Computed values

At the PBEsol level, TiNi<sub>2</sub>Sn (Fm-3m, #225) shows a bulk modulus B of 174 GPa.
According to LDA, SnSi<sub>5</sub> (I-4m2, #119) (under biaxial strain of +3% in the (001) plane) has a volume of 22.6 Å³ per atom.
According to PBEsol, AlWCO (P3m1) (on the lattice of AlWCN) has an ab-plane ρ × λ of 12.24 10⁻¹⁶ Ω m² and a ρλ along the c-axis of 25.39 10⁻¹⁶ Ω m².
At the PET-OMAD-S (machine-learned potential) level, niobium arsenide (I4<sub>1</sub>md, #109) (at 2.5 GPa) (remark: without LO-TO splitting) shows a highest optical phonon frequency at Γ of 280 1/cm. In the lab, NbAs (body-centred tetragonal, non-centrosymmetric (C4v), I41md) at ambient pressure shows a highest zone-centre phonon of 275 cm⁻¹ (single crystal, 300 K, Raman spectroscopy).
According to r2SCAN, GaBP<sub>2</sub> (P3m1, #156) has a directional harmonic mean hole mass ⟨1/m<sub>h</sub>*⟩⁻¹ of 0.320 m₀.
At the WC level, cubic aluminum arsenide (at 0.5 GPa) shows an electron effective mass of 0.31 m₀. Measurements on AlAs (F-43m) at ambient pressure find an electron mass of 0.71 m_e (density-of-states, X minimum).
At the PBEsol level, antifluorite potassium selenide (at 4 GPa) (remark: without LO-TO splitting) shows a highest optical phonon frequency at Γ of 165 1/cm.
At the MACE-MPA-0 (machine-learned potential) level, TaAlRu2 (P4/mmm) shows an enthalpy of formation of -0.67 eV/atom.